Calculated properties

r2SCAN run on lanthanum tantalum oxynitride perovskite (space group Imma, no. 74) finished: ΔH_f = -2.20 eV/atom
PBEsol run on zincite (zinc monoxide) finished: ΔH_f = -1.47 eV/atom; vs measured: formation enthalpy -348.3 kJ/mol (zincite, 298 K)
r2SCAN run on Rh-Sn compound RhSn (space group Pnma, no. 62) finished: ΔH_f = -0.49 eV/atom
r2SCAN+D4 run on ZrCl4 (zirconium chloride) (space group P2/c, no. 13) finished: ΔH_f = -2.16 eV/atom; vs measured: formation enthalpy -980.5 kJ/mol (single crystal, 298 K)
r2SCAN+rVV10 run on AcTe2S (space group Cmcm, no. 63) finished: ΔH_f = -1.53 eV/atom
r2SCAN run on RbLiWO4 (rubidium lithium tungsten oxide) (space group P6_3, no. 173) finished: ΔH_f = -2.40 eV/atom
r2SCAN+rVV10 run on Pd2SBr2 (space group I4_1/amd, no. 141) finished: ΔH_f = -0.37 eV/atom
r2SCAN+rVV10 run on Rb2O (dirubidium oxide) (space group Pnma, no. 62) finished: ΔH_f = -1.12 eV/atom; vs measured: Rb2O (Fm-3m): formation enthalpy -339 kJ/mol (298 K, Kubaschewski thermochemical tables)
r2SCAN+rVV10 run on ordered Cs0.5Li0.5I (space group Cmc2_1, no. 36) finished: ΔH_f = -1.58 eV/atom
rev-vdW-DF2 run on SO2 (sulfur(IV) oxide) (space group Aea2, no. 41) finished: ΔH_f = -1.08 eV/atom
r2SCAN run on PbZr(AsO4)2 (space group I-4) finished: ΔH_f = -1.90 eV/atom
r2SCAN run on LiLuPd2 (space group Fm-3m) finished: ΔH_f = -0.72 eV/atom
r2SCAN run on Zn2AlSbN4 (space group Pmn2_1, no. 31) finished: ΔH_f = -0.40 eV/atom
r2SCAN+rVV10 run on TiPtGa (space group P63/mmc) finished: ΔH_f = -0.90 eV/atom
r2SCAN run on KMgAsO3 (space group P213) finished: ΔH_f = -1.97 eV/atom
r2SCAN+rVV10 run on KF·2H2O (space group Pmc2_1, no. 26) finished: ΔH_f = -1.55 eV/atom; vs measured: formation enthalpy -1159 kJ/mol for KF(H2O)2 (orthorhombic, 298 K)
r2SCAN+rVV10 run on LiPbSb2 (space group P4/mmm) finished: ΔH_f = -0.18 eV/atom
PBEsol run on Sc2Cd6SnC (scandium cadmium tin carbide) (space group R-3m, no. 166) finished: ΔH_f = -0.19 eV/atom
r2SCAN run on Mg-Au compound MgAu5 (space group Cmmm, no. 65) finished: ΔH_f = -0.28 eV/atom
r2SCAN run on GaAlTe3 (gallium aluminum telluride) (space group Cc, no. 9) finished: ΔH_f = -0.47 eV/atom
r2SCAN run on Ag4SiO4 (silver orthosilicate) (space group P4_2/n, no. 86) finished: ΔH_f = -1.11 eV/atom
r2SCAN run on K2TlCl3 (space group Cmmm) finished: ΔH_f = -1.84 eV/atom
r2SCAN+rVV10 run on K2LiBAs2 (space group Pmmn) finished: ΔH_f = -0.36 eV/atom
r2SCAN run on LaCo2Ge2 (lanthanum cobalt germanide) (space group I4/mmm, no. 139) finished: ΔH_f = -0.54 eV/atom